rev-vdW-DF2 gives OBr₂ in I4₁/amd, No. 141 (pressure: 0.5 GPa) a calculated band gap of 0.00 eV.
SevenNet-l3i5 (machine-learned potential) gives TiSc₂O in P6₃/mmc, No. 194 ((0001) in-plane biaxial strain of +1%) a volume of 16.2 Å³ per atom.
PET-OMat-S (machine-learned potential) gives Hf₆P₂As in P6̄2m, No. 189 an elastic constant C44 of 82.30 GPa, a Poisson's ratio (Hill average) of 0.304, a longitudinal speed of sound in a polycrystal of 4.380 km/s, a transverse speed of sound in a polycrystal of 2.326 km/s and an elastic Debye temperature of 292.8 K.
r2SCAN+rVV10 predicts that LaGeBi₂ in P4/mmm, No. 123 (remark: doubtful) has a density of states within about 0.2 eV of the Fermi level of 0.610 states/eV per atom and a mean Fermi velocity of 7.062 10⁵ m/s.
GGA-PBEsol gives Al₅PtNiCo₂Ru in Amm2, No. 38 a volume of 12.4 Å³ per atom.
As measured, C6H11F6N2P (P21/c) has a volume of 9.88 Å³/atom (173 K, diffraction). PET-OMat-S+D3(BJ) (machine-learned potential) gives C₆H₁₁F₆N₂P in P2₁/c, No. 14 a volume of 9.6 Å³ per atom.
HSE06+D3 predicts that C₃H₉ClGe in P2₁/m, No. 11 (pressure: 4 GPa) has a volume of 8.7 Å³ per atom.
GGA-PBEsol gives chalcopyrite ZnSiAs2 in I-42d (-2.4% biaxial strain in the (110) plane) a volume of 20.7 Å³ per atom.
GGA-PBEsol gives Al₂In₂ScN₅ in R3m, No. 160 (R3m chemical order, 20% hetero-pairs) a volume of 13.2 Å³ per atom.
PBEsol+D3(BJ) gives Rb4Mg2SnSi in Amm2 (remark: doubtful: the gap is so narrow that the bands may be inverted) a hole mass (harmonic mean over directions) of 1.314 m_e.
GGA-PBEsol predicts that AuRbH₂S₂ in Pm, No. 6 has a volume of 21.2 Å³ per atom.
GGA-PBEsol gives Sn₂InCuO₆ in R3, No. 146 (+2% axial strain along [112̄0] at fixed cross-section) (remark: doubtful: the average over energy may be far from the value at the Fermi level itself, and can even change the other way) a density of states within about 0.2 eV of the Fermi level of 0.689 states/eV per atom.
Experimentally, Zn4CsAs3 (P4/mmm) has a volume of 23.08 Å³/atom (200 K, diffraction). MACE-MPA-0 (machine-learned potential) gives Zn₄CsAs₃ in P4/mmm, No. 123 a volume of 24.3 Å³ per atom.
PET-OMat-S (machine-learned potential) gives MnPd₂ in Pnma, No. 62 (remark: not the ground state) a volume of 15.1 Å³ per atom.
r2SCAN meta-GGA predicts that W₃V₄ in I4/mmm, No. 139 (+2.4% shear, axes [110] and [001]) has a mean distance to the nearest neighbour of 2.609 Å, a shortest distance from W to its first shell of neighbours of 2.590 Å and a longest distance from W to its first shell of neighbours of 3.134 Å.
rev-vdW-DF2 predicts that Ba5Se2I6 in C2/m has a volume of 45.5 Å³ per atom.
Stillinger-Weber (force field) gives ZnCd₃STeSe₂ in Amm2, No. 38 a bulk modulus of 58 GPa.
PET-OMat-S (machine-learned potential) predicts that InCoHf₂ in P4/mmm, No. 123 has a lowest optical phonon at the zone centre (negative if imaginary) of 60.08 cm⁻¹.
Experimentally, unstrained SiC (3C, F-43m) has a smallest direct gap of 6.0 eV (298 K). GGA-PBEsol predicts that 4H-SiC (+4.5% shear, axes [11̄00] and [112̄0]) has a calculated smallest direct gap of 3.035 eV.
GGA-PBEsol predicts that BaPbHfNbO6 in P42/mmc has an energy relative to the F-43m order of 3.469 meV/atom.
GGA-PBEsol predicts that Hg₃ZnBeTe₅ in Pm, No. 6 ((001) in-plane biaxial strain of -2%) has an energy relative to the unstrained cell of 6.164 meV/atom and a mean in-plane stress, positive in tension of -1.594 GPa.
MACE-MPA-0 (machine-learned potential) gives ordered Ge₀.₈Si₀.₂C in Cm, No. 8 a volume of 12.1 Å³ per atom.
BLYP gives CoRh4 in I4/m a density of states within about 0.2 eV of the Fermi level of 1.588 states/eV per atom, a spin polarisation near the Fermi level of -4.58 % and a largest spin moment on one atom of 1.855 μB.
HSE06 hybrid DFT gives Si2H2Cl4 in P21/c (+1.5% uniaxial strain along [001]) (remark: doubtful) an electron effective mass of 1.69 electron masses.